Simulation summary

[PBEsol] WMn₂In in #123: calculated energy band gap = 0.0 eV
[r2SCAN+D4] CH7N7O4 in Pc, +1.2% biaxial strain in the (001) plane: V/N = 9 A^3/atom; vs measured: unstrained CH7N7O4 (Pc): volume = 9.59 Å³/atom (293 K, diffraction)
[PBEsol] Al₆AsS₄ in #63: lowest ω_opt(Γ) (< 0 if imaginary) = -42.95 cm^-1
[r2SCAN+SOC] PtAs in P63/mmc: heat of formation = -0.2 eV atom⁻¹
[PBEsol] Hf4NbFe5 in P4/mmm, spins ferromagnetic: net spin moment = 0.1 μ_B/atom
[HSE06] Ir2Sn2SeS in Pc, +2.4% biaxial strain in the (010) plane, other dimensions held: average electron effective mass = 2.53 m0
[HSE06] Gd2S3-type Y₂O₃, uniaxial strain ε = -1% along [010]: V/N = 13 A^3/atom; vs measured: unstrained Y2O3 (Ia-3): volume = 15.07 Å³/atom (298 K, diffraction)
[HSE06] Ba₂LaTaO₆ in #148, (112̄0)-plane biaxial strain: -1% (remark: doubtful: the cells may differ in a second way, such as a distortion that only some of them made, so their differences needn't come from the stated change): calculated minimum direct band gap = 5.231 eV, orientationally averaged effective hole mass (harmonic average) = 1.524 m0, total energy per atom referenced to zero strain = 1.723 meV/atom, average in-plane stress (σxx + σyy)/2 (tensile > 0) = -1.871 GPa
[PBEsol+D3(BJ)] CClF3 in Cmc21, at 3 GPa (remark: doubtful): orientationally averaged effective hole mass (harmonic average) = 3.066 m0
[PBEsol] Hf₃ZrO₈ in #115, (110)-plane biaxial strain: -1%: lowest ω_opt(Γ) (< 0 if imaginary) = 47.38 cm^-1, average high-frequency dielectric constant = 5.273, mean long-wavelength refractive index = 2.296
[PET-MAD-S 1.6 (machine-learned potential)] Y₂Sb in #129 (remark: without LO-TO splitting): ω_max(Γ) = 189 cm^-1
[BLYP] Ca₃In₃Sn₂VO₁₄ in #150: calculated minimum direct band gap = 1.546 eV